Formula & Space group & System & experimental value & Method & Volume [Å³/atom] \\
\hline
PbZnTe2 & P3m1 & - & - & PET-OMat-S+D3(BJ) (machine-learned potential) & 36 \\
rhombohedral ClCu3S3Te & No. 160 & under biaxial strain of +2% in the (0001) plane & unstrained ClCu3S3Te (R3m): volume = 20.25 Å³/atom (diffraction) & GGA-PBEsol & 20 \\
CuInO2 & P3m1 & -0.75% biaxial strain in the (0001) plane & unstrained CuInO2 (R-3m): volume = 13.60 Å³/atom (diffraction) & LDA & 13 \\
orthorhombic CrGe2Si2W & No. 38 & under biaxial strain of +1% in the (100) plane & - & LDA & 13 \\
filled skutterudite EuGe12Pt4 & - & - & - & PBE+U & 20 \\
hexagonal BInNP & No. 187 & - & - & PBE+D3 & 18 \\
trigonal Cu2Pt & No. 164 & under biaxial strain of +0.5% in the (0001) plane & - & EAM (force field) & 13 \\
tetragonal Ba4ORbSb3 & No. 140 & under biaxial strain of -1% in the (001) plane & - & SevenNet-0 (machine-learned potential) & 38 \\